Simulation summary

| Formula | Space group | System | lab value | Method | Remark | Result |
|---|---|---|---|---|---|---|
| NbTi3Si4 | Pmmm | - | - | GGA-PBEsol | - | heat of formation -0.57 eV per atom |
| Ta2Si | I4/mcm | -1.5% equibiaxial strain in (100) | - | PET-OMat-S (machine-learned potential) | - | volume per atom 15.9 Å3/atom |
| GaB2N2P | Cm | - | - | HSEsol | - | calculated min. direct gap 2.378 eV |
| SnSi5C4Ge2 | P3m1 | - | - | DFT-LDA | doubtful: it includes the strain energy of another functional's geometry | heat of formation 0.37 eV per atom |
| Mg2TiSiO6 | R3 | -2.4% uniaxial strain along [11-20] | - | GGA-PBEsol | doubtful | electron effective mass 4.69 m_0 |
| MgCdSn2O6 | R3 | 10 GPa | - | HSE06@PBE | - | calculated bandgap energy 3.65 eV |
| ordered GaSb0.75As0.25 | Cm | -1% equibiaxial strain in (001) | - | BLYP+D3 | - | energy relative to the unstrained structure 1.764 meV atom⁻¹; ⟨σ∥⟩ (tension positive) -0.975 GPa |
| Cs2Na2VO4 | C2/m | - | - | PBE+U | - | maximum site-projected spin moment 0.960 Bohr magnetons |
| zinc-blende HgSe | F-43m | - | volume 28.07 Å³/atom (diffraction) | GGA-PBEsol | - | volume per atom 29.0 Å3/atom |
| ordered WS1.25Se0.75 | Pm | Pm site ordering, fraction of unlike pairs = 45% | - | HSE06 hybrid DFT | doubtful: it includes the strain energy of another functional's geometry | energy relative to the Pm ordering with 35% unlike pairs -6.710 meV atom⁻¹ |
| HfMn2 | P6_3/mmc | - | volume 14.79 Å³/atom (diffraction) | MACE-MPA-0 (machine-learned potential) | - | volume per atom 14.2 Å3/atom |
| InAsO4 | P3_121 | constrained to the InPO4 lattice | - | r2SCAN meta-GGA | - | electron effective mass 0.35 m_0 |